DFT results

MACE-MPA-0+D3(BJ) (machine-learned potential) predicts that Ga2AlP2Sb [Cm] has a Hill-averaged shear modulus GH of 37.99 GPa, a Hill Young's modulus EH of 98.01 GPa, a Poisson's ratio νH in the Hill approximation of 0.290, an empirical Vickers hardness estimate of 5.736 GPa, a speed of sound (longitudinal, polycrystalline) of 5.483 km/s and a transverse acoustic velocity vT in polycrystalline form of 2.982 km/s.
DFT-PBEsol gives Pt2Cu3 [Pm] a DOS near EF (about ±0.4 eV) of 0.572 states/eV per atom.
HSE12 predicts that Al5BN3As3 [P3m1] has a DOS near EF (about ±0.4 eV) of 0.048 states/eV per atom.
DFT-HSE06 gives Sc4Si3 [I-43d] a DOS near EF (about ±0.4 eV) of 0.369 states/eV per atom.
DFT-HSE06 gives RuRh5Al6 (001) [Immm] (18.9 Å film) (remark: doubtful: it includes the strain energy of another functional's geometry) a surface energy per unit area of 2.31 J/m².
DFT-PBEsol gives MgInVCl6 [P312] an E_form of -1.39 eV atom⁻¹.
DFT-HSE06 gives a neutral argon interstitial defect in NaCuZr2F11 [P-1] (30-atom cell) a computed E_gap (HOMO-LUMO) of 5.017 eV, a net μ_spin per cell of 2 Bohr magnetons and a largest on-site spin moment of 0.858 Bohr magnetons.
DFT-PBEsol predicts that In5NP4 (11-20) [R3m] (8.1 Å film) has an E_vac − E_VBM of 5.31 eV.
HISS+SOC gives the (101) surface of Cs2SeF4Cl2 [I4/m] (17.4 Å film) (remark: doubtful: it includes the strain energy of another functional's geometry) a surface energy per unit area of 0.08 J/m².
When NbPt2 (Immm) is measured, a = 2.801, b = 3.951, c = 8.459 Å (diffraction, on the paper's own axes). DFT-r2SCAN predicts that NbPt2 [Immm] has a unit cell dimension a of 2.806 angstrom, a cell length b of 3.970 angstrom and a length of lattice vector c of 8.519 angstrom.
PET-OMat-S (machine-learned potential) predicts that rhodium on the cobalt site (11-fold site) in CaCo6As4 [P-6m2] (1 in 18) has a substitutional energy of -0.40 eV.
DFT-PBEsol gives Sr4Te3 (11-20) [R-3m] (11.5 Å film) a surface energy per unit area of 0.57 J/m².